Computed values

formula, space group, case, theory, remark, mean atomic volume [Å^3/atom], measured
C3FN, P21/m, at 3 GPa, rev-vdW-DF2, -, 12, -
hexagonal germanium carbide (GeC), P63/mmc, -, rev-vdW-DF2, -, 16, -
triclinic C12H10As2Te2, P1, -, r2SCAN+D3(BJ)-ATM+SOC, -, 14, -
Cd4S2SeTe, P3m1, -2% uniaxial strain along [0001], AM05, -, 28, -
MgSc2Sn2, P4/mbm, -, DFT-PBEsol, -, 23, -
cubic CdCa2SeO6, Fm-3m, -, BEEF-vdW, -, 13, -
orthorhombic TaBiCa2O6, Amm2, -, DFT (r2SCAN), -, 21, -
tetragonal GaZnCuIr, I-4m2, -, PET-OMat-S (machine-learned potential), -, 14, -
triclinic C7H3ClN2O2, P-1, 6 GPa, r2SCAN+D3(BJ), -, 10, "C7H3ClN2O2 (P-1) at ambient pressure: volume 12.91 Å³/atom (294 K, diffraction)"
PuIr2Si2, P4/nmm, -, DFT (r2SCAN), not the ground state, 17, -
monoclinic BiYO2Te, P21/m, -, MACE-MPA-0 (machine-learned potential), -, 22, -
EuZnIn, Imm2, -0.8% biaxial strain in the (001) plane, SevenNet-0 (machine-learned potential), -, 25, -